First-principles data

HSE06@PBE run on Cd₃Mg₂STe₄ (space group Cm) finished: calculated VBM–CBM gap = 1.82 eV
GGA-PBE run on Ru₂TaN₃ (space group P6̄m2) finished: calculated VBM–CBM gap = 0.00 eV
GGA-PBE run on GeSi₅N₈ (space group I4̄), +1.6% (001) biaxial strain finished: (001) out-of-plane strain = -1.656 %
GGA-PBEsol run on Mg₂GeSiN₄ (space group Pc), under uniaxial strain of +1.6% in the [100] direction finished: harmonic mean of the directional hole effective masses = 1.596 m_e, strain energy = 2.267 meV/atom, uniaxial stress (+ tensile, − compressive) = 4.162 GPa
GGA-PBE run on δ-titanium dihydride (space group Fm3̄m), -2.25% (110) biaxial strain finished: mass per unit volume = 3.869 g/cm³, mean nearest-neighbour distance = 1.892 Å, shortest Ti–neighbor distance in the first coordination shell = 1.892 Å, largest Ti–ligand distance in the first coordination shell = 1.929 Å, (110) out-of-plane strain = 3.614 % [observed: unstrained TiH2 (fcc, Fm-3m): density = 3.75 g/cm³]
SCAN run on SnRb₂As₂ (space group Ibam), fixed Cs₂SnAs₂ cell finished: harmonic mean of the directional hole effective masses = 1.372 m_e
GGA-PBEsol run on Bi₄GaAl₃ (space group P4̄3m) finished: unit cell dimension a = 6.345 Å, mass per unit volume = 6.413 g/cm³, mean nearest-neighbour distance = 2.746 Å, shortest Al–neighbor distance in the first coordination shell = 2.749 Å, largest Al–ligand distance in the first coordination shell = 2.749 Å
Tersoff (force field) run on GeSi₂ (space group Imm2), under an applied pressure of 0.5 GPa finished: lowest q = 0 optical phonon frequency ν_opt (minus sign if imaginary) = 153.2 1/cm
PW91 run on KBiTe2 (space group R-3m), on the lattice of TlBiTe2 finished: bulk elastic modulus = 32 GPa
TPSS run on Zr₂SiAs (space group Pmn2₁) (remark: doubtful: it includes the strain energy of another functional's geometry) finished: formation enthalpy = -0.92 eV atom⁻¹
PBE0@PBE run on GeSiO₄ (space group I4̄), -3% [100] uniaxial strain, lateral dimensions fixed finished: calculated lowest direct band-gap energy E_dir = 7.412 eV
GGA-PBE run on GaAlAg₂Te₄ (space group I4̄) finished: Hill-averaged shear modulus GH = 16.71 GPa, modulus of elasticity (Hill average) = 44.20 GPa, C11 = 56.80 GPa, C12 = 33.99 GPa, C13 = 34.67 GPa
PET-OMat-S (machine-learned potential) run on rubidium monoxide (space group R3̄m) finished: V/N = 34.1 Å³ per atom [observed: Rb2O (Fm-3m): volume = 25.52 Å³/atom (diffraction)]
GGA-PBE run on In₄P₃N (space group P4̄3m), +0.8% (001) biaxial strain finished: strain energy = 0.794 meV/atom, average in-plane stress (tensile positive) = 0.720 GPa
GGA-PBEsol run on TiGeSi (space group Fdd2), -1.6% (001) biaxial strain finished: V/N = 14.3 Å³ per atom
DFT-LDA run on MgCuO2 (space group Pmn21) finished: calculated VBM–CBM gap = 0.00 eV
GGA-PBEsol run on alane (space group Pnnm) finished: unit cell dimension a = 5.420 Å, lattice constant b = 7.348 Å, c-axis length = 5.745 Å, mass per unit volume = 1.307 g/cm³, mean nearest-neighbour distance = 1.712 Å, shortest H–neighbor distance in the first coordination shell = 1.691 Å [observed: a = 5.381, b = 7.356, c = 5.775 Å (293 K, diffraction, on the paper's own axes); AlH3 (R-3c): density = 1.48 g/cm³]
PET-OMAD-S (machine-learned potential) run on tetragonal strontium magnesium tungstate, -3% (001) biaxial strain finished: strain energy = 17.67 meV/atom, average in-plane stress (tensile positive) = -7.972 GPa
PET-OMAD-S (machine-learned potential) run on InBN₂ (space group I4̄2d) finished: formation enthalpy = -0.39 eV atom⁻¹
PBE+D3(BJ) run on Zr₄LiN₄Cl₄ (space group R3̄m), +1.5% (0001) biaxial strain finished: calculated VBM–CBM gap = 0.00 eV
PET-OMat-S (machine-learned potential) run on In₂PSb (space group P4̄m2), +1.2% [100]/[001] shear strain finished: strain energy = 0.480 meV/atom, shearing stress = 0.385 GPa
PBE+D3(BJ) run on GaAuSSe (space group P6̄m2), fixed InGaSSe cell finished: DOS near EF (about ±0.2 eV) = 0.366 states/eV per atom
GGA-PBEsol run on SnSi₃O₈ (space group R3m) finished: me* = 0.76 m_e
r2SCAN+D3(BJ) run on AuAg2In (space group P3m1) (remark: doubtful) finished: DOS at the Fermi level = 0.249 states/eV per atom, ⟨vF⟩ = 9.620 10⁵ m/s